Calculated properties

We ran PET-MAD-S 1.6 (machine-learned potential) on neutral Snᵢ in BaCuSn (space group P6₃/mmc, #194) (relative to the pure elements, supercell of 24 atoms) (remark: doubtful: a label or description may not fit the structure that was computed) and found that its formation energy is -0.46 eV.
We ran hybrid DFT (HSE06) on neutral V_{O} in Ru₂BiO₆ (space group P-31m, #162) (supercell size: 27 atoms) and found that its density of states within about 0.4 eV of the Fermi level is 0.368 states/eV per atom.
We ran DFT (LDA) on SrMg₂Bi₂(110) (space group C2/m, #12) (9.0 Å thick layer) (remark: doubtful: it includes the strain energy of another functional's geometry) and found that its surface energy is 0.49 J/m2.
We ran DFT (r2SCAN) on YIr2 (space group P63/mmc) and found that its density of states within about 0.4 eV of the Fermi level is 0.550 states/eV per atom.
We ran DFT (r2SCAN) on LiAuHg₄In₂S₈ (space group Pm, #6) and found that its calculated band gap is 1.21 eV.
We ran optB88-vdW on P_{O} (site 1 of 3) in Ag₂BiO₃ (space group Pnn2, #34) (site fraction 1/12) and found that its calculated widest gap near the Fermi level is 0.808 eV and its calculated gap between filled and empty levels is 0.000 eV. Experimentally, Ag2BiO3 (Pnn2) has an optical gap of 1.25 eV (roughly, at an unstated temperature, by spectroscopic ellipsometry, on a polycrystal).
We ran DFT (r2SCAN) on Fe₂Co₃Pt₃Ni₄ (space group P-1, #2) and found that its formation energy is -0.11 eV/atom.
We ran DFT (r2SCAN) on Pb substituting for Ga in LaPd4Ga (space group Cmmm) (1 in 6) and found that its density of states within about 0.4 eV of the Fermi level is 0.357 states/eV per atom.
When ScTi₂N₂(010) (space group Immm, #71) (8.2 Å thick layer) is calculated with PBEsol+DMFT, the largest lasting moment of a d shell in the paramagnet is 0.185 μB, the largest instantaneous moment of a d shell is 1.494 μB and the mass enhancement of the quasiparticles is 1.180.
We ran DFT (PBEsol) on YbCuAs₂(100) (space group P4/nmm, #129) (3.9 Å thick layer) and found that its calculated band gap is 0.00 eV.
When neutral Bᵢ in Ta₂Pd (space group P4/nmm, #129) (24-atom host supercell, Ta-rich regime) is calculated with hybrid DFT (HSE06) (remark: doubtful: it includes the strain energy of another functional's geometry), the formation energy is 0.34 eV.
We ran BEEF-vdW on La₂Pd₄Zn₃Hg (space group C222, #21) and found that its volume is 21.2 Å³/atom.